Calculated properties

According to r2SCAN+rVV10 fit to orders, Cr2Se2IBr (P3m1) has a magnon bandwidth by the fit to orders of 165 meV, a Curie-Weiss temperature by the fit to orders of 596 K and a mean-field ordering temperature by the fit to orders of 645 K.
According to r2SCAN+rVV10 fit to orders, Br1 Cl1 Gd1 (P6_3mc) has a magnon bandwidth by the fit to orders of 75 meV, a Curie-Weiss temperature by the fit to orders of 730 K and a mean-field ordering temperature by the fit to orders of 730 K.
According to r2SCAN+U fit to orders, spinel Co3O4 has a magnon bandwidth by the fit to orders of 16 meV, a Curie-Weiss temperature by the fit to orders of -74 K, a magnon speed by the fit to orders of 5.8 km/s and a mean-field Néel temperature by the fit to orders of 62 K. Experiment gives it a Curie-Weiss temperature of -110 K.
At the r2SCAN+rVV10 fit to orders level, Br1 Mn1 N1 (Pmmn) shows a magnon bandwidth by the fit to orders of 98 meV, a Curie-Weiss temperature by the fit to orders of 337 K, a mean-field Curie temperature by the fit to orders of 337 K and a spin-wave stiffness by the fit to orders of 56 meV Å².
At the r2SCAN+rVV10 fit to orders level, Cr1 K1 Se2 (Fd-3m) shows a magnon bandwidth by the fit to orders of 110 meV, a Curie-Weiss temperature by the fit to orders of 450 K, a mean-field Curie temperature by the fit to orders of 450 K and a spin-wave stiffness by the fit to orders of 171 meV Å².
At the r2SCAN+U fit to orders level, TaV3O8 (C2) shows a magnon bandwidth by the fit to orders of 133 meV, a Curie-Weiss temperature by the fit to orders of 190 K, a mean-field Curie temperature by the fit to orders of 212 K and a spin-wave stiffness by the fit to orders of 147 meV Å².
At the r2SCAN+rVV10 fit to orders level, Br1 O1 V1 (Pmmn) shows a magnon bandwidth by the fit to orders of 25 meV, a Curie-Weiss temperature by the fit to orders of -34 K and a mean-field ordering temperature by the fit to orders of 79 K.
At the r2SCAN+U fit to orders level, rock-salt CoO (Fm-3m) shows a magnon bandwidth by the fit to orders of 68 meV, a Curie-Weiss temperature by the fit to orders of -198 K, a magnon speed by the fit to orders of 19.7 km/s and a mean-field Néel temperature by the fit to orders of 351 K. When CoO (Fm-3m) is measured, the Curie-Weiss temperature is -330 K (MgO type).
According to r2SCAN+rVV10 fit to orders, CrSeI (Pmmn) has a magnon bandwidth by the fit to orders of 92 meV, a Curie-Weiss temperature by the fit to orders of 376 K and a mean-field ordering temperature by the fit to orders of 376 K.
According to r2SCAN+U fit to orders, Ac2 Mn1 Ni1 O6 (Fm-3m) has a magnon bandwidth by the fit to orders of 258 meV, a Curie-Weiss temperature by the fit to orders of 488 K, a mean-field Curie temperature by the fit to orders of 531 K and a spin-wave stiffness by the fit to orders of 184 meV Å².